Simulation summary

- RbAgSiBr6 (P312): PBEsol+D3(BJ) formation energy -1.0 eV/atom
- In2Si2O7 (C2/m), at 10 GPa: hybrid DFT (HSE06) calculated band gap 5.1 eV
- Ga2AlAs3 (C222): DFT (r2SCAN) (remark: doubtful) CBM effective mass 0.09 m0
- Pb2RuTaO6 (lead ruthenium tantalum oxide) (P4/mmm): MS2 589 nm reflectivity 27.56 %, index of refraction n for 589 nm light 3.183, optical constant k at λ = 589 nm 0.279, index of refraction n for 193 nm light 2.120, optical constant k at λ = 193 nm 1.774
- C22H12S2 (P21): rVV10 lattice parameter a 6.125 Å, b 7.479 Å, cell parameter along the c axis 16.11 Å, calculated density 1.533 g/cm3, mean nearest-neighbour distance 1.213 Å, conventional unit cell angle β 92.16 ° [measured: a = 6.187, b = 7.662, c = 16.21 Å (single crystal, 293 K, single-crystal X-ray diffraction, on the paper's own axes)]
- Pb4Cu4TeSSe4 (P-1), -2.4% (100) biaxial strain: MACE-MPA-0 (machine-learned potential) volume 24 A^3/atom
- Co2AlSn2 intermetallic (P-3m1), -1% (10-10) biaxial strain: BLYP volume 17 A^3/atom
- NaBaCdBi intermetallic (P4/nmm): DFT-PBEsol formation energy -0.4 eV/atom